| Formula | Space group | Case | Method | Remark | Result | measured |
|---|---|---|---|---|---|---|
| half-Heusler NiErSb | - | -1.5% biaxial strain in the (001) plane | PBEsol | - | ⟨v_F⟩ 0.513 10⁵ m/s; spin polarization near the Fermi level -92.67 %; maximum site-projected spin moment 2.636 μ_B; mean in-plane normal stress in the tension-positive convention -3.378 GPa | - |
| SiSn | P-3m1 | - | LDA | doubtful | ⟨v_F⟩ 4.467 10⁵ m/s | - |
| hcp La | - | +2% biaxial strain in the (0001) plane | PBE | - | ⟨v_F⟩ 3.236 10⁵ m/s; mean in-plane normal stress in the tension-positive convention 0.917 GPa | - |
| Al2CuAg | P4mm | - | rev-vdW-DF2 | doubtful | ⟨v_F⟩ 8.948 10⁵ m/s | - |
| CuZrTa | I4mm | - | WC | doubtful | ⟨v_F⟩ 3.036 10⁵ m/s | - |
| Pb | Fm-3m | - | r²SCAN | - | ⟨v_F⟩ 14.52 10⁵ m/s; isotropically averaged Drude plasma energy 9.458 eV; orientationally averaged ρλ figure of merit 8.217 10⁻¹⁶ Ω m² | plasma energy 7.36 eV (Drude fit by eye to infrared optical constants) |
| Cu3Au-type Au3Pd | - | - | RPBE | doubtful | ⟨v_F⟩ 8.186 10⁵ m/s | - |
| CuZr | Pm-3m | - | PBE | - | ⟨v_F⟩ 3.052 10⁵ m/s; spin polarization near the Fermi level -8.94 %; maximum site-projected spin moment 0.184 μ_B | - |
| Se | Pmma | +2.4% biaxial strain in the (100) plane | vdW-DF2 | doubtful | ⟨v_F⟩ 8.622 10⁵ m/s | - |
| AgScOSe | Pmm2 | on the lattice of AgAlOSe | LDA | - | ⟨v_F⟩ 7.493 10⁵ m/s | - |
| Pd2HoCa | Fm-3m | +3% biaxial strain in the (001) plane | PBE | not the ground state | ⟨v_F⟩ 0.387 10⁵ m/s; spin polarization near the Fermi level -95.03 %; maximum site-projected spin moment 3.583 μ_B | - |
| BiSnCuIn | P3m1 | - | LAK | doubtful | ⟨v_F⟩ 8.490 10⁵ m/s | - |
| layered NiLiO2 | R-3m | -0.75% biaxial strain in the (0001) plane | PW91 | - | ⟨v_F⟩ 1.638 10⁵ m/s; spin polarization near the Fermi level 100 %; maximum site-projected spin moment 0.787 μ_B | - |
| Tl | Im-3m | - | vdW-DF-cx | - | ⟨v_F⟩ 13.28 10⁵ m/s; Hill-averaged shear modulus G_H 7.15 GPa; Hill-averaged Young's modulus 20.11 GPa; stiffness matrix element C11 39.78 GPa; stiffness matrix element C12 34.09 GPa; stiffness matrix element C44 13.00 GPa | C11 43 GPa (at 523 K, by inelastic neutron scattering), C12 39 GPa (at 523 K, by inelastic neutron scattering), C44 12 GPa (at 523 K, by inelastic neutron scattering); Tl (P63/mmc): shear modulus 2.67 GPa, Young's modulus 7.89 GPa |
| hexagonal close-packed Ti | - | - | r²SCAN | doubtful | ⟨v_F⟩ 2.949 10⁵ m/s | - |
| B2 TiCo | Pm-3m | - | PBEsol | - | ⟨v_F⟩ 3.264 10⁵ m/s; stiffness matrix element C12 148.2 GPa; stiffness matrix element C44 68.99 GPa; maximum site-projected spin moment 0.807 μ_B | C12 129 GPa (rectangular parallelepiped resonance), C44 68 GPa (rectangular parallelepiped resonance) |